Computed values

r2SCAN predicts that Lu3Sc4MgIr8 in P4/mmm has an atomic volume of 17.1 A^3/atom.
r2SCAN predicts that ScTi2B6 in No. 191 has a shear modulus G of 250 GPa and a modulus of elasticity of 555 GPa.
r2SCAN predicts that LiIn3AlSnSb3 in Cm has a ρ_calc of 5.18 g/cm³, an energy relative to the most stable decomposition products of 25 meV/atom and a crystal binding energy relative to isolated atoms of 2.82 eV/atom.
r2SCAN gives CsBaVO4 in Pnma a magnetization M of 0.00 μ_B/atom.
r2SCAN gives La4Se4I in No. 87 a ρ_calc of 5.66 g/cm³, an energy relative to the most stable decomposition products of 68 meV/atom, a crystal binding energy relative to isolated atoms of 5.14 eV/atom and an electronic DOS g(EF) of 0.44 per eV per atom.
r2SCAN+rVV10 predicts that ordered SnTe0.5Se0.5 in No. 4 (temperature: 300) has a r2SCAN-BTE phonon thermal conductivity at 300 K, maximised over all directions of 1.49 W/(m K), a r2SCAN-BTE orientationally averaged lattice thermal conductivity at 300 K in the isotopically pure limit of 1.04 W/(m K), a τ_4ph⁻¹/τ_tot⁻¹ for heat-carrying modes (r2SCAN-BTE, T = 300 K) of 13.5 %, a cutoff MFP giving half of the total lattice thermal conductivity at 300 K by the BTE with the r2SCAN meta-GGA of 19.1 nm, a phononic thermal conductivity κph parallel to the crystallographic a axis at 300 K from the BTE at the r2SCAN level of 1.29 W/(m K) and a lattice thermal cond. κ_latt ∥ b (T = 300 K, r2SCAN, Boltzmann eq.) of 0.65 W/(m K).
Meep, on r2SCAN+U with the gap of HSE06 gives LiCu3Hf2O6 in No. 12 an ER of the wire-grid polarizer (WGP) at 193 nm of 24.1 dB and a pass-axis transmittance of the wire grid at 193 nm of 32 %.
HSE06+D3 gives magnesium gallium sulfide in No. 166 an atomic volume of 20.0 A^3/atom. In the lab, MgGa2S4 (C2/c) shows a volume of 20.81 Å³/atom (diffraction).
r2SCAN gives Li2Ti3Pd2AuIn3(001) in No. 119 an E_surf of 1.70 J/m2.
HSE06 predicts that ZnTaWN3 in No. 160 has a calculated direct gap Eg^dir of 0.16 eV.
r2SCAN gives Na3CaAg8 in No. 160 an electrical resistivity at 300 K of 8.3 μΩ·cm.
isotropic Eliashberg theory in r2SCAN predicts that TaBS in No. 164 has a r2SCAN superconducting transition temperature from isotropic Eliashberg theory of 0.0 K.
HSEsol predicts that Cd2ZnSe2S in No. 36 (remark: without LO-TO splitting) has a highest-frequency Γ mode without LO–TO splitting of 309 cm-1.
HSE06 gives PdPt3Se4 in No. 84 a calculated direct gap Eg^dir of 1.16 eV.
r2SCAN gives Zn4H2SCl4 in Cmc21 an atomic volume of 23.6 A^3/atom.
HSE06 with independent particles gives FeCrWO6 in No. 149 (wavelength: 193) a HSE06 absorption coefficient at 193 nm of 91.85 per μm and a HSE06 high-frequency dielectric constant in the independent-particle approximation of 6.12.
r2SCAN+U gives CsNiO2 in No. 12 a bulk elastic modulus of 35 GPa.
r2SCAN gives Hf4Ru3CuSb4 in P-43m a formation energy of -0.64 eV/atom.
r2SCAN predicts that CdZn2O3 in No. 9 has a shear modulus G of 30 GPa and a modulus of elasticity of 84 GPa.
r2SCAN+U predicts that TiV2O7 in No. 15 has an atomic volume of 10.3 A^3/atom.
r2SCAN predicts that MoAl2 in No. 180 has a magnetization M of 0.00 μ_B/atom.
r2SCAN predicts that Tb3PSe2 in Immm (remark: 4f moments left out) has a magnetization M of 0.00 μ_B/atom.
r2SCAN predicts that the (11-20) surface of Er3Ru4Al12 in P63/mmc has an E_surf of 1.74 J/m2.
HSE06 predicts that ZnAl4P4S in R3m has a formation energy of -0.78 eV/atom.
r2SCAN+rVV10, for the best-conducting or the mean polarisation predicts that Mg4Cu3ZnGe4 in No. 215 has a ħω_p of the lowest plasmon (most conductive polarisation or polarisation average) of 1.97 eV.
r2SCAN predicts that K4Tl4Al6Si6O24ClF(201) in No. 195 (remark: perhaps lowered by a distortion) has an E_surf of 1.11 J/m2.
Boltzmann equation in r2SCAN gives La3Bi2ThHO3 in No. 25 (temperature: 300) an isotropic average of the lattice thermal conductivity tensor at 300 K (Boltzmann transport, r2SCAN meta-GGA) of 4.75 W/(m K), a lowest directional κL at 300 K (r2SCAN) of 2.20 W/(m K), a r2SCAN anisotropy ratio (max/min) of the lattice thermal conductivity κL at 300 K of 2.8, a mean relative phonon linewidth at 300 K (r2SCAN) of 1.4 % and an off-diagonal share of the lattice thermal conductivity at 300 K from r2SCAN Boltzmann transport of 2.00 %.
r2SCAN gives HoNiC2 in No. 38 a phonon-limited resistivity along the most conductive direction at 300 K of 40.07 μΩ·cm, an electrical resistivity anisotropy ratio (max/min) of 3.81, a phonon-limited resistivity at 77 K from the Ziman formula (r2SCAN) of 11.52 μΩ·cm, a temperature coefficient of resistivity (TCR) due to electron-phonon scattering at 300 K, calculated with r2SCAN of 0.390 % per K, a τ_Drude (300 K, r2SCAN) of 6.3 fs and a plasma energy ħω_p (r2SCAN) of 3.27 eV.
r2SCAN predicts that Ti2Al4C5 in No. 166 has a magnetization M of 0.00 μ_B/atom.
PBEsol predicts that LaSn6Ru3IrTe6 in R-3 has an atomic volume of 24.0 A^3/atom.
r2SCAN predicts that Li3Mn5Ni5Ge5 in No. 119 has a ρ_calc of 6.75 g/cm³, an energy relative to the most stable decomposition products of 26 meV/atom, a crystal binding energy relative to isolated atoms of 3.85 eV/atom and an electronic DOS g(EF) of 0.32 per eV per atom.
r2SCAN predicts that WSi2N4 in P-6m2 has a magnetization M of 0.00 μ_B/atom.